Simulation summary

Ca<sub>2</sub>TaO<sub>4</sub> [#139], lattice fixed to that of Sr<sub>2</sub>TaO<sub>4</sub> by HSE06 → calculated bandgap 0.00 eV
C<sub>6</sub>H<sub>8</sub>N<sub>2</sub> [#14], under 4.5 GPa by HSE06+D3(BJ) → calculated bandgap 3.65 eV
PbNb2O6 [Pmma], on the lattice of BaNb2O6 by r2SCAN → calculated bandgap 2.25 eV
Cu<sub>2</sub>MoSe<sub>4</sub> [#121], shear strain of +3.6% between the [100] and [001] directions by LDA → calculated bandgap 0.73 eV
Al2Te3 [I41md] by HSE06 → calculated bandgap 2.45 eV [measured: Al2Te3 (phase not stated): band gap = 2.5 eV]
In<sub>3</sub>GaSe<sub>3</sub>S [#160] by vdW-DF2 → calculated bandgap 0.34 eV
RbNa<sub>2</sub>ReO<sub>4</sub> [#82] by LDA → calculated bandgap 1.67 eV
Ta3VNi2 [Fmm2] by r2SCAN → calculated bandgap 0.00 eV
PuRh<sub>3</sub> [#221], under biaxial strain of +3% in the (110) plane by rVV10 → calculated bandgap 0.00 eV [measured: unstrained PuRh3 (AuCu3 type, Pm-3m): band gap = 0 eV (metallic, no gap)]
CsKZn<sub>2</sub>P<sub>2</sub> [#164], lattice fixed to that of CsKZn<sub>2</sub>As<sub>2</sub> by r2SCAN → calculated bandgap 1.06 eV
Hf<sub>3</sub>B<sub>2</sub> [#127], lattice fixed to that of Ta<sub>3</sub>B<sub>2</sub> by HSE06 → calculated bandgap 0.00 eV
Co<sub>2</sub>PtNi<sub>3</sub> [#156], under biaxial strain of -3.6% in the (0001) plane by PBEsol → calculated bandgap 0.00 eV
Co<sub>2</sub>Ga<sub>2</sub>Ge [#164], under biaxial strain of -2% in the (0001) plane by LDA → calculated bandgap 0.00 eV
Pd<sub>3</sub>S [#63], -1.5% uniaxial deformation along [100] by HISS → calculated bandgap 0.00 eV
Cd<sub>3</sub>HgTe<sub>4</sub> [#221] by rMS-RPBEl → calculated bandgap 0.00 eV [measured: Cd0.75Hg0.25Te (alloy, F-43m): optical gap = 1.15 eV (film, electrodeposited as x = 0.72, annealed at 300 C with Hg loss, optical absorption)]
Tl<sub>2</sub>H<sub>4</sub>AsPO<sub>8</sub> [#5], lattice fixed to that of Cs<sub>2</sub>H<sub>4</sub>AsPO<sub>8</sub> by PBEsol → calculated bandgap 4.17 eV
Al5Ga3N8 [C222], -0.75% uniaxial strain along [100] by HSE06 → calculated bandgap 3.73 eV
Ce<sub>2</sub>GeCl<sub>2</sub> [#164], under 8 GPa by HSE06+D3(BJ) (remark: doubtful) → calculated bandgap 0.48 eV
C<sub>22</sub>H<sub>12</sub>N<sub>2</sub>O<sub>2</sub>S [#2], under 2 GPa by DSH → calculated bandgap 1.89 eV
In4Ga3P3As4 [R3m], at 1.5 GPa by HSE06 → calculated bandgap 0.87 eV
TaPtSSe<sub>3</sub> [#156] by HSE06+D3(BJ) → calculated bandgap 0.00 eV
Hf<sub>7</sub>Rh<sub>6</sub> [#166], lattice fixed to that of Ta<sub>7</sub>Rh<sub>6</sub> by PBEsol → calculated bandgap 0.00 eV
In<sub>5</sub>GaAl<sub>2</sub>N<sub>4</sub>P<sub>4</sub> [#6] by r2SCAN → calculated bandgap 0.00 eV
C8H6Se2 [P21/c] by optB88-vdW → calculated bandgap 2.43 eV
η-UO<sub>3</sub>, shear strain of +5.4% between the [100] and [010] directions by LDA+U → calculated bandgap 2.87 eV [measured: unstrained UO3 (Pm-3m): band gap = 2.17 eV (experimental value quoted from Idriss)]
MgCdTe<sub>2</sub> [#38], +2% uniaxial deformation along [010] by revM11 → calculated bandgap 6.25 eV
MnGeSe<sub>4</sub> [#12], magnetic moments reversed on every other (110) plane by HSE06 → calculated bandgap 0.00 eV
CrTe<sub>5</sub> [#65] by PBEsol+DMFT → calculated bandgap 0.00 eV
GaBNSb [#156] by r2SCAN+rVV10 → calculated bandgap 0.00 eV
Sn<sub>2</sub>ZrS<sub>3</sub>Te<sub>3</sub> [#156], -0.8% uniaxial deformation along [11-20] by HSE06 → calculated bandgap 0.00 eV
NaMnO<sub>2</sub> [#13] by HSE06 → calculated bandgap 3.45 eV
MnAl [P4/mmm], spins up-up-down by LDA → calculated bandgap 0.00 eV